Simulation summary

1. Hf3NbNi2 [#42]: HSE06 energy of formation -0.24 eV/atom
2. Ag2BrI [P42cm]: r2SCAN+D3(BJ) energy of formation -0.40 eV/atom
3. GeSnTeSe [Cm]: PBEsol energy of formation -0.23 eV/atom
4. Nb4GaSiN2 [#187]: HSE06 (remark: doubtful: it includes the strain energy of another functional's geometry) energy of formation -0.77 eV/atom
5. TiMo5Ge2 [#115]: r2SCAN+SOC energy of formation -0.30 eV/atom
6. MgSi2 [#166]: r2SCAN energy of formation 0.03 eV/atom
7. CsLiO [P4/nmm]: TPSS (remark: doubtful: it relaxed to a cell whose proportions differ from the given one's by over 8%) energy of formation -1.41 eV/atom
8. PbZn3SSe3 [Pmm2]: r2SCAN energy of formation -0.70 eV/atom
9. molybdenum triboride [#166]: HSE06 energy of formation -0.34 eV/atom
10. Cu3Au3As2 [#69]: optB88-vdW energy of formation 0.65 eV/atom
11. tin selenide [#36]: LDA (remark: doubtful: it includes the strain energy of another functional's geometry) energy of formation -0.41 eV/atom; vs observed: SnSe (Pnma): formation enthalpy = -89.96 kJ/mol
12. CuAg7Ge [#44]: SevenNet-0 (machine-learned potential) energy of formation 0.06 eV/atom
13. LiCu3TiS4 [#215]: PBEsol energy of formation -0.87 eV/atom
14. CaAuCuGe2 [I-4m2]: PET-OMat-S (machine-learned potential) energy of formation -0.40 eV/atom
15. Li2H6PtO6 [P-3]: optB86b-vdW (remark: doubtful: it includes the strain energy of another functional's geometry) energy of formation -1.24 eV/atom
16. Pb3Hg2Se5 [R3m]: PBEsol energy of formation -0.24 eV/atom
17. ordered Mg0.875Zn0.125O [#47]: PBEsol energy of formation -2.65 eV/atom
18. CsVSe3 [#20]: r2SCAN+SOC (remark: doubtful: it includes the strain energy of another functional's geometry) energy of formation -1.03 eV/atom
19. TiTaN [P4/mmm]: HSE06 (remark: doubtful: it includes the strain energy of another functional's geometry) energy of formation -1.20 eV/atom
20. Lu3O4Br [#123]: MACE-MPA-0 (machine-learned potential) energy of formation -3.44 eV/atom
21. Ga5AlSb6 [#157]: PET-OMat-S+D3(BJ) (machine-learned potential) energy of formation -0.08 eV/atom
22. CrMo2Fe6Si3 [#71]: LDA (remark: doubtful: it includes the strain energy of another functional's geometry) energy of formation -0.33 eV/atom
23. ZrGeO4 [I41/a]: r2SCAN (remark: doubtful: it includes the strain energy of another functional's geometry) energy of formation -2.85 eV/atom
24. Mg3BeSe4 [#215]: LDA energy of formation -1.09 eV/atom
25. WRh7 [#225]: BLYP energy of formation -0.10 eV/atom
26. ordered Sn0.5Si0.5PbO4 [#10]: PBEsol energy of formation -1.44 eV/atom
27. As2S2Se [#160]: PBEsol+D3(BJ) energy of formation -0.32 eV/atom
28. MgHgSe2 [Pmn21]: PET-OMAD-S (machine-learned potential) energy of formation -0.66 eV/atom
29. Ba3SrO3 [#160]: PBEsol energy of formation -2.17 eV/atom
30. ordered In0.4Al0.6P [#119]: r2SCAN energy of formation -0.58 eV/atom
31. TaPd [#129]: SCAN (remark: doubtful: it includes the strain energy of another functional's geometry) energy of formation -0.40 eV/atom
32. TiRuAl2 [#216]: r2SCAN energy of formation -0.64 eV/atom